Simulation summary

1. Hf2SnO6 (space group Cmmm): r2SCAN net spin moment 0.00 μ_B/atom
2. Lu7Ru2Te2 (space group Imm2), nonmagnetic calculation: r2SCAN V/N 24.7 A^3/atom
3. CsAgCd3S4 (space group R3m): r2SCAN net spin moment 0.00 μ_B/atom
4. 1T-chromium ditelluride: PBE ΔEf -0.19 eV/atom
5. PdBi2 (space group Pnnm), compare: structure: PBEsol volume calculated with the PBEsol functional 26.07 A^3/atom, PBEsol formation enthalpy ΔHf at 0 K -0.220 eV/atom; vs experiment: PdBi2 (I4/mmm): volume = 24.46 Å³/atom (diffraction)
6. Ni2ZnAl2 (space group P-3m1), (11-20) surface, nonmagnetic calculation: r2SCAN surface energy σ 1.71 J/m2
7. molybdenum trichloride (space group R-3c): r2SCAN+U+rVV10 crystal density 3.73 g/cc; vs experiment: MoCl3 (phase not stated): density = 3.74 g/cm³
8. Pb2ZnF6 (space group I4/mmm): HSE06 computed smallest direct gap 6.09 eV, crystal density 7.76 g/cc, E_compound − E_competing phases 37 meV atom⁻¹
9. Sb2O3 (space group Fd-3m): a fit to the RPA's screening (on r2SCAN's bands) range-separation parameter 1.27 Å⁻¹
10. Li14Si3O13 (space group C2): r2SCAN r2SCAN electronic dielectric constant 2.59
11. Rb4ZnCrSe4 (space group Cmme): PBE ΔEf -0.90 eV/atom
12. CeRh3B (space group Pm-3m): r2SCAN crystal density 10.24 g/cc, E_compound − E_competing phases -16 meV atom⁻¹, E_coh per atom 6.09 eV/atom, total DOS at the Fermi energy 0.81 per eV per atom
13. La2H2Se (space group P-3m1): r2SCAN net spin moment 0.00 μ_B/atom
14. europium oxyhydroxide (space group R-3m): PBE ΔEf -2.17 eV/atom
15. orthorhombic CsCu5S3: HSE06 computed band gap Eg 1.18 eV; vs experiment: band gap = 1.41 eV (UV-vis diffuse reflectance)
16. LaZrSbO6 (space group P312): PBE crystal density 5.57 g/cc, E_compound − E_competing phases 38 meV atom⁻¹, E_coh per atom 6.20 eV/atom
17. Pb4NdTe5 (space group R-3m): r2SCAN+rVV10 crystal density 7.75 g/cc, E_compound − E_competing phases 80 meV atom⁻¹, total DOS at the Fermi energy 0.43 per eV per atom
18. ScRuSn (space group P-62m): r2SCAN modulus of rigidity (G) 47 GPa, elastic modulus 126 GPa
19. Rb2LiScF6 (space group Fm-3m): r2SCAN mean energy of the filled rubidium p states -6.35 eV, energy of the F p band bottom relative to the Rb p band top 3.82 eV
20. NaSb (space group P21/c): PBE computed smallest direct gap 0.59 eV; vs experiment: band gap = 0.8 eV (monoclinic, approximate)
21. perovskite SrVO3: r2SCAN+U maximum local magnetic moment 0.87 μ_B, magnetic polarization J 0.21 T, absolute spin polarisation at the Fermi level 100 %
22. CuMn7O12 (space group Imm2): r2SCAN net spin moment 0.80 μ_B/atom
23. dinitrogen tetroxide (space group P2_1/c): r2SCAN+rVV10 modulus of rigidity (G) 7 GPa, elastic modulus 18 GPa
24. LiIrSiO4 (space group P4_122): r2SCAN net spin moment 0.00 μ_B/atom
25. NiSe6I2 (space group P-1): HSE06 computed smallest direct gap 1.56 eV
26. potassium aluminate (space group Cmce): r2SCAN crystal density 2.65 g/cc, E_compound − E_competing phases 62 meV atom⁻¹, E_coh per atom 5.28 eV/atom
27. strontianite (strontium carbonate): HSE06 computed band gap Eg 6.45 eV
28. Ta4WReB4 (space group P4/m): PBE V/N 12.2 A^3/atom
29. CsAgH2 (space group I-42d): r2SCAN net spin moment 0.00 μ_B/atom
30. Na3MgMnO5 (space group Cm): r2SCAN V/N 10.9 A^3/atom
31. Be4BP (space group I4_1/amd): r2SCAN net spin moment 0.00 μ_B/atom
32. Au3AsSe3 (space group R3c), compare: mixture: PBE against the same mixture ΔE_PBE vs. competing-phase mixture 46 meV atom⁻¹